Calculated properties

When hexagonal RuCu (space group P-6m2, no. 187) is calculated with PBEsol, the length of lattice vector a is 2.607 Å, the c-axis length is 4.291 Å, the ρ_calc is 10.82 g/cm3 and the average nearest-neighbor distance is 2.607 Å.
We ran PBEsol on tetragonal LaNi2P2 (space group I4/mmm, no. 139) and found that its length of lattice vector a is 3.962 Å, its c-axis length is 9.502 Å, its ρ_calc is 7.087 g/cm3 and its average nearest-neighbor distance is 2.440 Å. Measurements on LaNi2P2 (I4/mmm) find a = 4.007, c = 9.632 Å (295 K, X-ray diffraction).
We ran PBEsol on CsCl-type rhodium aluminide ([111] axis strained uniaxially by -1%) and found that its length of lattice vector a is 2.967 Å, its ρ_calc is 8.256 g/cm3, its average nearest-neighbor distance is 2.548 Å, its shortest bond length from Rh to its first coordination sphere is 2.548 Å, its distance from Rh to its farthest first-shell neighbor is 2.577 Å and its mean strain normal to the load axis is 0.261 %. Experiment gives unstrained RhAl (CsCl type, Pm-3m) a = 2.986 Å. Experiment gives unstrained RhAl (Pm-3m) a density of 8.1 g/cm³ (X-ray).
When cubic zinc telluride (ZnTe) (space group F-43m, no. 216) ([111] axis strained uniaxially by +3%) is calculated with PBEsol, the length of lattice vector a is 6.104 Å, the ρ_calc is 5.641 g/cm3, the average nearest-neighbor distance is 2.636 Å, the shortest bond length from Te to its first coordination sphere is 2.636 Å, the distance from Te to its farthest first-shell neighbor is 2.666 Å and the mean strain normal to the load axis is -0.543 %. In experiments on unstrained ZnTe (F-43m), the density is 5.7 g/cm³ (300 K). In experiments on unstrained ZnTe (zincblende, F-43m), a = 6.101 Å (298 K).
When β-Li3N (space group P63/mmc) (+1.5% uniaxial strain along [1-100]) is calculated with PBEsol, the length of lattice vector a is 3.558 Å, the c-axis length is 6.264 Å, the ρ_calc is 1.702 g/cm3, the average nearest-neighbor distance is 2.040 Å, the shortest bond length from N to its first coordination sphere is 2.037 Å and the distance from N to its farthest first-shell neighbor is 2.367 Å. As measured, unstrained Li3N (P63/mmc) has a = 3.552, c = 6.311 Å (powder, 293 K). As measured, unstrained Li3N (hexagonal, P6/mmm) has a density of 1.27 g/cm³ (298 K).
We ran PBEsol on rhombohedral B2AsSb (space group R3m, no. 160) ([0001] axis strained uniaxially by -3%) and found that its length of lattice vector a is 3.559 Å, its c-axis length is 16.86 Å, its ρ_calc is 5.879 g/cm3, its average nearest-neighbor distance is 2.096 Å, its shortest bond length from Sb to its first coordination sphere is 2.191 Å and its distance from Sb to its farthest first-shell neighbor is 2.221 Å.
We ran PBEsol on trigonal CaMg2As2 (space group P-3m1, no. 164) and found that its length of lattice vector a is 4.338 Å, its c-axis length is 7.041 Å, its ρ_calc is 3.451 g/cm3 and its average nearest-neighbor distance is 2.722 Å. Experiment gives it a = 4.34, c = 7.13 Å (Al2CaSi2 type, X-ray diffraction) and a density of 3.4 g/cm³ (Al2CaSi2 type, X-ray density).
We ran PBEsol on TiWMoAl (space group F-43m) and found that its length of lattice vector a is 6.253 Å, its ρ_calc is 9.634 g/cm3 and its average nearest-neighbor distance is 2.708 Å.
We ran PBEsol on rhombohedral Ca2PI (space group R-3m, no. 166) (biaxially strained by -1.6% in the (11-20) plane) and found that its length of lattice vector a is 4.207 Å, its c-axis length is 21.64 Å, its ρ_calc is 3.532 g/cm3, its average nearest-neighbor distance is 2.912 Å, its shortest bond length from Ca to its first coordination sphere is 2.793 Å and its distance from Ca to its farthest first-shell neighbor is 2.822 Å. Experimentally, unstrained Ca2PI (R-3m) has a = 4.31 Å.
When hexagonal close-packed zirconium (P = 2 GPa) is calculated with PBEsol, the length of lattice vector a is 3.159 Å, the c-axis length is 5.094 Å, the ρ_calc is 6.880 g/cm3, the average nearest-neighbor distance is 3.133 Å, the shortest bond length from Zr to its first coordination sphere is 3.133 Å and the distance from Zr to its farthest first-shell neighbor is 3.159 Å. In experiments on Zr (P63/mmc) at ambient pressure, the density is 6500 kg/m³ (343 K). In experiments on Zr (hcp, P63/mmc) at ambient pressure, a = 3.23, c = 5.133 Å (298 K).
When hR3-calcium disilicide (P = 2 GPa) is calculated with PBEsol, the length of lattice vector a is 3.775 Å, the c-axis length is 15.51 Å, the ρ_calc is 2.506 g/cm3, the average nearest-neighbor distance is 2.600 Å, the shortest bond length from Ca to its first coordination sphere is 3.024 Å and the distance from Ca to its farthest first-shell neighbor is 3.071 Å. When CaSi2 (3-layer polytype, R-3m) at ambient pressure is measured, a = 3.825, c = 15.882 Å (powder X-ray diffraction). When CaSi2 (C12, R-3m) at ambient pressure is measured, the density is 2.5 g/cm³.
When orthorhombic magnesium selenide (MgSe) (space group Cmc21, no. 36) is calculated with PBEsol, the length of lattice vector a is 4.221 Å, the b is 7.308 Å, the c-axis length is 6.783 Å, the ρ_calc is 3.279 g/cm3, the average nearest-neighbor distance is 2.569 Å and the average nearest-neighbor distance around Mg (CN = 4) is 2.571 Å. Experiment gives MgSe (phase not stated) a density of 4.21 g/cm³.
When FeSi-type PtAl (P = 3 GPa) is calculated with PBEsol, the length of lattice vector a is 4.845 Å, the ρ_calc is 12.97 g/cm3, the average nearest-neighbor distance is 2.585 Å, the shortest bond length from Al to its first coordination sphere is 2.585 Å, the distance from Al to its farthest first-shell neighbor is 2.599 Å and the dilatation ΔV/V is -1.425 %. In the lab, PtAl (FeSi type (B20), P213) at ambient pressure shows a = 4.864 Å. In the lab, PtAl (P213) at ambient pressure shows a density of 12.8 g/cm³ (X-ray).
When rock-salt sodium iodide (P = 1.5 GPa) is calculated with PBEsol, the length of lattice vector a is 6.241 Å, the ρ_calc is 4.096 g/cm3, the average nearest-neighbor distance is 3.120 Å, the shortest bond length from Na to its first coordination sphere is 3.120 Å, the distance from Na to its farthest first-shell neighbor is 3.120 Å and the dilatation ΔV/V is -6.952 %. In the lab, NaI (Fm-3m) at ambient pressure shows a = 6.473 Å and a density of 3.7 g/cm³ (293 K).
We ran PBEsol on YScInN3 (space group P3m1) and found that its length of lattice vector a is 3.319 Å, its c-axis length is 7.942 Å, its ρ_calc is 6.371 g/cm3 and its average nearest-neighbor distance is 2.304 Å.
When trigonal Zn2STe (space group P3m1, no. 156) is calculated with PBEsol, the length of lattice vector a is 4.036 Å, the c-axis length is 6.644 Å, the ρ_calc is 5.146 g/cm3, the average nearest-neighbor distance is 2.399 Å, the shortest bond length from Te to its first coordination sphere is 2.561 Å and the distance from Te to its farthest first-shell neighbor is 2.631 Å.